At the HSE06@PBE level, monoclinic WMoS2Se2 (Pm, monoclinic) shows a calculated band gap of 1.23 eV. In the lab, WMoS2Se2 (alloy, P63/mmc) shows an optical gap of 1.74 eV (nanostructure, UV-Vis absorbance).